Calculated properties

monoclinic FeAsS4 (No. 12)
functional: r2SCAN+rVV10
remark: not the ground state
maximum site-projected spin moment: 1.167 μB

beta-BiAsO4, (110)-plane biaxial strain: -1.5%, cell clamped out of plane
functional: HSE06+BSE
n(589 nm) with excitonic effects: 2.421
experimental value: unstrained BiAsO4 (tetrarooseveltite, scheelite type, I41/a): refractive index = 2.2 (at 589 nm, mean index)

tetragonal BaZn (No. 123)
functional: BEEF-vdW
V/N: 35.3 Å³ per atom

La2Ir2Cu (Immm)
functional: DFT-PBEsol
lowest Γ-point phonon frequency excluding acoustic modes (imaginary reported as negative): 70.44 cm-1
e-ph coupling constant: 0.602
electron mean free path λ (300 K): 4.092 nm

L12 ZrAl3 (No. 221)
functional: DFT (LDA)
V/N: 16.5 Å³ per atom
experimental value: ZrAl3 (I4/mmm): volume = 17.34 Å³/atom (diffraction)

tetragonal TiNbMoAl (No. 99)
functional: DFT-PBEsol
density of states within about 0.4 eV of the Fermi energy: 0.566 states/eV per atom

orthorhombic MgPb2S3 (No. 71)
functional: hybrid DFT (HSE06)
calculated smallest direct gap: 1.901 eV

orthorhombic Au3Sn (No. 59)
functional: optB88-vdW
remark: doubtful: it includes the strain energy of another functional's geometry
E_form: 0.04 eV/atom

orthorhombic Br4ICl3 (No. 44)
functional: PET-OMAD-S+D3(BJ) (machine-learned potential)
bulk modulus B: 13 GPa

NaMoTl2F6 (Fm-3m), -1% biaxial strain in the (111) plane
functional: GW (G0W0@r2SCAN)
calculated electronic band gap: 3.49 eV

trigonal CuPd (No. 156)
functional: DFT-PBEsol
bulk resistivity at room temperature: 3.8 μΩ-cm
experimental value: CuPd (Pm-3m): resistivity = 5.48 μΩ cm (polycrystal, 295 K, resistometry)

monoclinic KMgCuS2 (No. 13), under 1.5 GPa
functional: HISS
calculated smallest direct gap: 4.109 eV

orthorhombic MgSiN2 (No. 33)
functional: HSE06+BSE
n(589 nm) with excitonic effects: 2.145

hexagonal Sc3AuGa3Si2 (No. 189)
functional: PET-OMat-S (machine-learned potential)
E_form: -0.61 eV/atom

Zr2CSn MAX phase (No. 194)
functional: DFT-PBEsol
V/N: 17.6 Å³ per atom

rhombohedral MgCd3SSe3 (No. 160)
functional: rev-vdW-DF2
remark: doubtful: it includes the strain energy of another functional's geometry
E_form: -0.77 eV/atom

tetragonal HfPdCuSi2 (No. 119)
functional: r2SCAN-L
calculated electronic band gap: 0.00 eV

trigonal SnSi2Ge3 (No. 156)
functional: HISS+SOC
remark: doubtful: so small a gap may close between the k-points
calculated electronic band gap: 0.08 eV

SnSi7 (Pmm2), at 1 GPa
functional: LAK
V/N: 21.9 Å³ per atom

rhombohedral In4S3SeTe2 (No. 160)
functional: DFT (LDA)
V/N: 24.4 Å³ per atom

trigonal Hf2TiO6 (No. 164)
functional: vdW-DF-cx
calculated electronic band gap: 2.22 eV

tetragonal Th2N2BrCl (No. 99)
functional: hybrid DFT (HSE06)
calculated electronic band gap: 3.72 eV

rhombohedral Ba2PtGa (No. 160)
functional: DFT-PBEsol
E_form: -0.64 eV/atom

tetragonal SrNiGa3 (No. 107)
functional: SCAN
E_form: -0.49 eV/atom

trigonal Ga2AlN2P (No. 156), -2% equibiaxial strain in (11-20)
functional: hybrid DFT (HSE06)
calculated electronic band gap: 0.00 eV

tetragonal Mg3Zn2Te5 (No. 119), under uniaxial strain of +2.25% in the [001] direction, other dimensions fixed
functional: DFT (r2SCAN)
lowest Γ-point phonon frequency excluding acoustic modes (imaginary reported as negative): 35.52 cm-1
relative permittivity ε_r (electronic contribution, averaged over directions): 5.977
zero-frequency electronic refractive index (directional average): 2.445
linear birefringence (e-ray index minus o-ray index): -0.025

orthorhombic SrCu3O4 (No. 65), uniaxial strain ε = -0.5% along [010]
functional: TM
calculated electronic band gap: 0.00 eV

orthorhombic Zr3MoRu2Si3 (No. 38)
functional: optB86b-vdW
E_form: -0.87 eV/atom

trigonal InSiCN (No. 156)
functional: rMGGAC
calculated electronic band gap: 2.30 eV

AgIn (P-1)
functional: hybrid DFT (HSE06)
calculated electronic band gap: 0.00 eV

orthorhombic Sc4Y3N7 (No. 71)
functional: DFT (r2SCAN)
remark: doubtful
m_e*: 0.22 m_e

rhombohedral SrZnO2 (No. 166)
functional: WC
calculated electronic band gap: 2.30 eV
experimental value: SrZnO2 (Pnma): band gap = 3.95 eV (nanostructure, optical absorption edge)